Computed values

PBE+D3(BJ) predicts that cubic LaAlO3 (Pm-3m) (+4.5% biaxial strain in the (111) plane) has a calculated VBM–CBM gap of 3.3 eV. Measurements on unstrained LaAlO3 (R-3c) find a band gap of 5.6 eV (single crystal, optical measurement).
DFT-PBEsol gives Pb4Sn2Bi2O13 (No. 44) a calculated VBM–CBM gap of 0.9 eV.
PBE0 gives cassiterite (tin dioxide) (+3% biaxial (001) strain at constant perpendicular cell length) a calculated VBM–CBM gap of 2.6 eV. Experiment gives unstrained SnO2 (tetragonal, P42/mnm) a band gap of 3.6 eV.
DFT-HSE06 predicts that CSi2O6 (C2) has a calculated VBM–CBM gap of 8.3 eV.